{"formula": "CsHBr2", "sg": "I4/mcm", "case": "+2.25% shear strain between [110] and [001]", "xc": "LDA", "m_h* (harmonic average over directions) [m₀]": 0.906, "E(ε) − E(0) [meV atom⁻¹]": 0.296, "shear stress [GPa]": 0.138}
{"formula": "ZnMn2TiO6", "sg": "R3", "case": "+0.75% biaxial strain in the (0001) plane", "xc": "PBEsol", "m_h* (harmonic average over directions) [m₀]": 1.302, "largest local magnetic moment (spin contribution) [Bohr magnetons]": 3.788, "E(ε) − E(0) [meV atom⁻¹]": 1.191, "mean in-plane normal stress in the tension-positive convention [GPa]": 2.542}
{"formula": "beta-tridymite SiO2", "sg": "P63/mmc", "case": "+2.25% shear strain between [11-20] and [0001]", "xc": "HSE06", "remark": "doubtful", "m_h* (harmonic average over directions) [m₀]": 1.410}
{"formula": "Sn3Bi6Te11Se", "sg": "Cm", "xc": "r2SCAN+rVV10", "m_h* (harmonic average over directions) [m₀]": 0.187}
{"formula": "CB4Cl6O", "sg": "R3m", "case": "under 1.5 GPa", "xc": "BEEF-vdW", "remark": "doubtful", "m_h* (harmonic average over directions) [m₀]": 6.661}
{"formula": "Ba2MnS3", "sg": "Pnma", "observed": "ordered moment 3.38 μB (orthorhombic Pnma, single crystal, for Mn, 4 K, single-crystal neutron diffraction)", "xc": "HSE06", "remark": "not the ground state", "m_h* (harmonic average over directions) [m₀]": 0.695, "largest local magnetic moment (spin contribution) [Bohr magnetons]": 4.228}
{"formula": "beta-Ge3N4", "sg": "P63/m", "case": "+2.4% shear strain between [1-100] and [11-20]", "xc": "MS0", "remark": "doubtful", "m_h* (harmonic average over directions) [m₀]": 5.492}
{"formula": "MgAg2SnSe4", "sg": "I-42m", "xc": "SCAN", "m_h* (harmonic average over directions) [m₀]": 0.191}
{"formula": "Sn2SeTe", "case": "sheet", "xc": "rMS-RPBEl", "m_h* (harmonic average over directions) [m₀]": 0.090}
{"formula": "ZnN2O6", "sg": "Pa-3", "case": "uniaxial strain ε = -0.8% along [110]", "xc": "PBEsol", "m_h* (harmonic average over directions) [m₀]": 3.422, "E(ε) − E(0) [meV atom⁻¹]": 0.149, "uniaxial stress σ (positive in tension) [GPa]": -0.290}
{"formula": "open-framework Si (Si24)", "sg": "Cmcm", "case": "under uniaxial strain of +1.6% in the [001] direction, other dimensions fixed", "observed": "unstrained Si (Fd-3m): hole mass 0.49 m_e (300 K)", "xc": "LDA", "m_h* (harmonic average over directions) [m₀]": 0.292}
{"formula": "C4H12Br4FeAs", "sg": "F-43m", "case": "under 1 GPa", "xc": "r2SCAN+rVV10", "m_h* (harmonic average over directions) [m₀]": 0.957, "largest local magnetic moment (spin contribution) [Bohr magnetons]": 3.844}
{"formula": "CuYS2", "sg": "P-4m2", "xc": "r2SCAN", "remark": "doubtful", "m_h* (harmonic average over directions) [m₀]": 1.490}
{"formula": "greenockite (CdS)", "case": "-1% (10-10) biaxial strain", "observed": "unstrained CdS (wurtzite, P63mc): hole mass 0.8 m_e", "xc": "rSCAN", "m_h* (harmonic average over directions) [m₀]": 0.400}
{"formula": "Sn2PtS6", "sg": "C2/m", "xc": "vdW-DF-cx", "remark": "doubtful", "m_h* (harmonic average over directions) [m₀]": 0.792}
{"formula": "InAlS2", "sg": "I-42d", "xc": "r2SCAN+rVV10", "m_h* (harmonic average over directions) [m₀]": 0.513, "energy relative to the I4/mcm phase [meV atom⁻¹]": 141.8}
{"formula": "Cd2AsN3", "sg": "Cmc2_1", "xc": "PBEsol", "remark": "doubtful", "m_h* (harmonic average over directions) [m₀]": 1.028}
{"formula": "C4H12F4O2Se2Sn2", "sg": "P-1", "xc": "rVV10", "m_h* (harmonic average over directions) [m₀]": 2.606, "Voigt–Reuss–Hill shear modulus [GPa]": 7.48, "E_Hill [GPa]": 19.30, "Poisson's ratio (Hill)": 0.290}
{"formula": "Bi2S2Se", "sg": "R3m", "xc": "v2-sregTM", "m_h* (harmonic average over directions) [m₀]": 0.329}
{"formula": "HfSn2GeO8", "sg": "Cmmm", "xc": "PBEsol", "m_h* (harmonic average over directions) [m₀]": 1.641, "Voigt–Reuss–Hill shear modulus [GPa]": 100.6, "E_Hill [GPa]": 259.6, "Poisson's ratio (Hill)": 0.291, "longitudinal sound speed in the polycrystalline material [km/s]": 6.791}
{"formula": "Cd3STe2", "sg": "Imm2", "case": "-1% (001) biaxial strain", "xc": "SOGGA", "m_h* (harmonic average over directions) [m₀]": 0.151, "E(ε) − E(0) [meV atom⁻¹]": 0.946, "mean in-plane normal stress in the tension-positive convention [GPa]": -0.426}
{"formula": "CO2", "sg": "R-3m", "observed": "CO2 (solid, Pa-3): Young's modulus 13.12 GPa (80 K)", "xc": "r2SCAN+D3(BJ)", "m_h* (harmonic average over directions) [m₀]": 2.941, "Voigt–Reuss–Hill shear modulus [GPa]": 5.26, "E_Hill [GPa]": 13.18, "stiffness matrix element C11 [GPa]": 17.77, "stiffness matrix element C12 [GPa]": 7.87}
{"formula": "Na5NpO6", "sg": "C2/m", "xc": "HSE06", "remark": "doubtful", "m_h* (harmonic average over directions) [m₀]": 3.241}
{"formula": "AlInSe3", "sg": "R3m", "xc": "r2SCAN+rVV10", "m_h* (harmonic average over directions) [m₀]": 0.552}
{"formula": "Ni2In-type BaF2", "case": "under 12 GPa", "xc": "PBEsol", "m_h* (harmonic average over directions) [m₀]": 1.888, "50th-percentile optical transition energy [eV]": 13.01}
{"formula": "C4H5N3O2", "sg": "P1", "case": "under 2 GPa", "xc": "r2SCAN+D3(BJ)", "remark": "doubtful: it relaxed to a cell whose proportions differ from the given one's by over 8%", "m_h* (harmonic average over directions) [m₀]": 1.623}
{"formula": "TeAsBr", "sg": "C2/m", "case": "in the TeAsI lattice", "xc": "LDA", "remark": "doubtful", "m_h* (harmonic average over directions) [m₀]": 0.922}
{"formula": "BeZnSe2", "sg": "Cm", "case": "uniaxial strain ε = +0.8% along [010]", "xc": "PBEsol", "m_h* (harmonic average over directions) [m₀]": 0.351, "E(ε) − E(0) [meV atom⁻¹]": 0.348, "uniaxial stress σ (positive in tension) [GPa]": 0.785}
{"formula": "C4H12Si", "sg": "Pnma", "case": "under 4 GPa", "xc": "non-SCC DFTB+LJ (tight binding)", "remark": "doubtful", "m_h* (harmonic average over directions) [m₀]": 8.776}
{"formula": "CdPb4S4Se", "sg": "R3m", "xc": "PBEsol", "m_h* (harmonic average over directions) [m₀]": 0.193}
{"formula": "Li2MnSnSe4", "sg": "I-4", "case": "-1.5% (110) biaxial strain", "xc": "PBEsol", "remark": "doubtful", "m_h* (harmonic average over directions) [m₀]": 1.145}
{"formula": "SrTaH7", "sg": "P2_1/m", "case": "under 3 GPa", "xc": "LMBJ", "m_h* (harmonic average over directions) [m₀]": 2.795}